- Pb3CdTe4 [C2/m], (100) surface, 14.6 Å film: HSE06@PBE calculated energy band gap 1.15 eV
- Nb$_2$Cd$_3$Sb$_2$P$_2$ [Cmm2, No. 35]: GGA-PBEsol calculated energy band gap 0.00 eV
- ordered Mg$_{0.5}$Hg$_{0.5}$S [P$\bar{4}$m2, No. 115]: GLLB-SC calculated energy band gap 2.44 eV
- ZrPtS$_2$Se$_2$ [Pm, No. 6]: rev-vdW-DF2 calculated energy band gap 0.39 eV
- wurtzite GaSb [P63mc], (11-20) surface, 8.6 Å film: GGA-PBE calculated energy band gap 1.02 eV; vs experiment: GaSb (P63mc): band gap 0.84 eV (nanostructure, monochromated valence EELS onset)
- ordered Cd$_{0.2}$Zn$_{0.8}$Se(11$\bar{2}$0) [R3m, No. 160], film 6.1 angstroms in thickness: GGA-PBE calculated energy band gap 1.94 eV; vs experiment: Cd0.2Zn0.8Se (alloy, zincblende, F-43m): band gap 2.37 eV (film, 300 K, spectroscopic ellipsometry)
- Cd3ZnS2Se2 [Cmm2]: GLLB-SC calculated energy band gap 2.07 eV
- ordered In0.25Ga0.25Al0.5N [Pm]: PBE0 calculated energy band gap 3.44 eV